| compound | symmetry | system | method | remark | result | experiment |
|---|---|---|---|---|---|---|
| TaPd$_{2}$ | Immm, no. 71 | Pd 3d XPS peak, reference: palladium, in space group 225 | r²SCAN | - | binding energy with respect to E$_{F}$ 336.57 eV; BE shift 1.49 eV; core-level shift in the initial-state approximation 0.96 eV; final-state screening contribution to the chemical shift 0.53 eV | - |
| spinel MgMn$_{2}$O$_{4}$ | I4$_{1}$/amd, no. 141 | absolute temperature 600 K | r2SCAN+U | - | 50% thermal conductivity accumulation frequency at 100 nm grain size 103 cm⁻¹; 90% thermal conductivity accumulation frequency at 100 nm grain size 395 cm⁻¹ | - |
| Sr2CoO3Cl | P21/m | - | r2SCAN+U | - | V/N 15.7 Å³/atom | Sr2CoO3Cl (P4/nmm): volume 15.57 Å³/atom (diffraction) |
| Co$_{5}$GaS$_{8}$ | F-43m, no. 216 | - | r2SCAN+U and HSE06 | signs depend on the cell's orientation | piezoelectric tensor component e$_{14}$ -0.18 C/m2 | - |